Simulation summary

WC gives TaW (Cmmm) (+2.4% biaxial strain in the (001) plane, other dimensions held) a calculated band gap of 0.00 eV.
GGA-PBEsol predicts that Co2AgCu (P2/m) has a cell volume per atom of 12.3 A^3/atom.
r²SCAN gives antiperovskite ZnCNi3 (cell parameters taken from MgCNi3) an electronic DOS in a window of about ±0.2 eV centered on the Fermi energy of 0.774 states/eV per atom, a near-EF spin polarization of -26.80 % and a maximum site-projected spin moment of 0.100 Bohr magnetons.
rVV10 gives Mo2GaC (P63/mmc) (on the lattice of Nb2GaC) an electronic DOS in a window of about ±0.2 eV centered on the Fermi energy of 0.691 states/eV per atom.
GGA-PBEsol predicts that Sn2STe (Cm) (-3% uniaxial strain along [100]) has a strain energy of 4.285 meV per atom and a uniaxial stress (tension positive) of -1.661 GPa.
r²SCAN gives monoclinic niobium diantimonide (NbSb2) (No. 12) (-1.2% (010) biaxial strain) a cell volume per atom of 22.5 A^3/atom. In the lab, unstrained NbSb2 (C2/m) shows a volume of 22.25 Å³/atom (130 K, diffraction).
GGA-PBEsol predicts that cubic ZnIrLi2 (No. 216) has a cell volume per atom of 13.1 A^3/atom.
HSE gives a sheet of VSSe (+0.5% biaxial strain in its plane) a net magnetic moment μ of 0.33 μB per atom.
GGA-PBE predicts that orthorhombic ordered InTe0.5S0.5 (No. 69) (pressure: 4 GPa) has a calculated band gap of 0.00 eV.
GGA-PBEsol gives Al2NP (P3m1) (-1.2% biaxial strain in the (10-10) plane) a strain energy of 2.861 meV per atom and a mean in-plane stress (negative in compression) of -2.728 GPa.
LDA predicts that an ultrathin sheet of Ni2CdBr6 (uniaxial strain εyy = +1%, y in-plane and ⊥ shortest lattice vector) has an E_vac − E_VBM of 6.00 eV.
r²SCAN+rVV10 predicts that monoclinic FeO4 (No. 15) (cell parameters taken from RuO4) has an electron effective mass m* of 2.02 m_0.